{"formula": "Li3MoO3H3", "sg": "R3", "xc": "r2SCAN", "formation energy [eV atom⁻¹]": -1.34}
{"formula": "Sc5Ga4", "sg": "C2/m", "xc": "PBEsol", "remark": "without LO-TO splitting", "maximum zone-center phonon frequency (no LO-TO splitting) [1/cm]": 260}
{"formula": "Mn3P", "sg": "I-4", "xc": "r2SCAN", "remark": "doubtful", "atomic volume [Å³ per atom]": 12.9, "measured": "volume 12.13 Å³/atom (diffraction)"}
{"formula": "rhombohedral BaGdS2", "sg": "R-3m", "xc": "LDA", "DOS within ~0.2 eV of EF [states/eV per atom]": 1.353, "⟨vF⟩ [10⁵ m/s]": 1.646, "spin polarization near the Fermi level [%]": -77.11, "maximum local spin moment [μB]": 6.767}
{"formula": "trigonal Ga4Al4Se7S", "sg": "P3m1", "case": "+1.5% (0001) biaxial strain", "xc": "HSE06+D3", "atomic volume [Å³ per atom]": 25.3}
{"formula": "monoclinic SnGa4S7", "sg": "Pc", "case": "+1% (001) biaxial strain", "xc": "MACE-MPA-0 (machine-learned potential)", "energy relative to the unstrained structure [meV per atom]": 1.100, "average in-plane stress (σxx + σyy)/2 (tensile > 0) [GPa]": 0.699}
{"formula": "triclinic C10H7Cl2NO3S", "sg": "P-1", "xc": "HSE06+D3", "theoretical bandgap [eV]": 3.79}
{"formula": "triclinic C6H14N4O4Te2", "sg": "P-1", "case": "at a pressure of 0.5 GPa", "xc": "DD-RSH-CAM", "theoretical smallest direct gap [eV]": 4.167}
{"formula": "Pt3Mn4", "sg": "R3", "xc": "r²SCAN+rVV10", "remark": "not the ground state", "formation energy [eV atom⁻¹]": -0.44}
{"formula": "HfZrO4", "sg": "Cmmm", "xc": "PBE0@PBE", "theoretical smallest direct gap [eV]": 6.355}
{"formula": "monoclinic ordered InP0.5As0.5", "sg": "Pm", "case": "+2.4% (001) biaxial strain", "xc": "r2SCAN", "unit-cell edge length a [angstrom]": 7.531, "b-axis length [angstrom]": 4.351, "unit-cell parameter c [angstrom]": 10.25, "theoretical density [g cm⁻³]": 4.975, "mean NN distance [angstrom]": 2.595, "smallest first-neighbour distance of phosphorus [angstrom]": 2.567}
{"formula": "Ga2Al4N3As3", "sg": "Cm", "case": "-1% uniaxial strain along [010]", "xc": "mBEEF", "DOS within ~0.4 eV of EF [states/eV per atom]": 0.069}